Simulation summary

According to r²SCAN, GaAl2P2N [Imm2, No. 44] (remark: without LO-TO splitting) has a highest Γ-point phonon frequency of 542 cm^-1.

According to GGA-PBEsol, ZnZrO3 [Pnma] (remark: without LO-TO splitting) has a highest Γ-point phonon frequency of 717 cm^-1.

According to PET-OMat-S+D3(BJ) (machine-learned potential), GaCl [Cmcm, No. 63] (remark: doubtful: it relaxed to a cell whose proportions differ from the given one's by over 8%; without LO-TO splitting) has a highest Γ-point phonon frequency of 317 cm^-1.

According to r²SCAN, Pb4CdSTe4 [R-3m, No. 166] ((0001) biaxial strain, ε_∥ = +1.6%, ε_⊥ = 0) (remark: without LO-TO splitting) has a highest Γ-point phonon frequency of 180 cm^-1.

At the GGA-PBEsol level, TiO2(B) [C2/m, No. 12] (+1% axial strain in the [010] direction) (remark: without LO-TO splitting) shows a highest Γ-point phonon frequency of 833 cm^-1. In the lab, TiO2 (C2/m) shows a highest zone-centre phonon of 857 cm⁻¹ (nanostructure, Raman spectroscopy).

According to r²SCAN, LaTeF [R-3m, No. 166] (remark: without LO-TO splitting) has a highest Γ-point phonon frequency of 354 cm^-1.

According to r²SCAN, Ti3VAl2C2 [P3m1, No. 156] (remark: without LO-TO splitting) has a highest Γ-point phonon frequency of 663 cm^-1.

At the GGA-PBEsol level, HfIrCu [Cmcm, No. 63] (remark: without LO-TO splitting) shows a highest Γ-point phonon frequency of 240 cm^-1.